{"formula": "Ca2CN2Cl2", "sg": "C2/m", "xc": "DFT-PBEsol", "lowest optical phonon frequency at Γ (imaginary shown as negative) [cm^-1]": 119.3, "average ε∞": 3.409, "lattice thermal conductivity at room temperature, averaged over x, y and z [W/(m·K)]": 4.076, "mean phonon thermal conductivity κph at room temperature, excluding phonon-isotope scattering [W/(m·K)]": 4.137, "long-wavelength index of refraction (isotropic average)": 1.847}
{"formula": "TlSe-type InGaTe2", "case": "P = 4 GPa", "xc": "DFT-r2SCAN", "volume [Å³/atom]": 27}
{"formula": "RbCsSc2Te4", "sg": "P-6m2", "xc": "DFT (LDA)", "formation enthalpy [eV per atom]": -1.3}
{"formula": "InNbO4", "sg": "Pnc2", "xc": "r²SCAN+D3(BJ)-ATM", "volume [Å³/atom]": 12, "experiment": "InNbO4 (P2/c): volume 11.96 Å³/atom (diffraction)"}
{"formula": "PtAuAg2", "sg": "R3m", "xc": "MACE-MPA-0 (machine-learned potential)", "VRH shear modulus G [GPa]": 36.11, "E_VRH [GPa]": 99.05, "C11 [GPa]": 199.8, "C12 [GPa]": 105.7, "C13 [GPa]": 89.72, "C33 [GPa]": 187.7}
{"formula": "CsLuO2", "sg": "P63/mmc", "xc": "DFT-HSE06", "calculated band gap [eV]": 4.0}
{"formula": "BaNiCuSi", "sg": "P-6m2", "xc": "DFT-r2SCAN", "average DOS within approximately ±0.2 eV of the Fermi level [states/eV per atom]": 0.532}
{"formula": "LaGeN2F", "sg": "Cmcm", "xc": "DFT-r2SCAN", "volume [Å³/atom]": 16}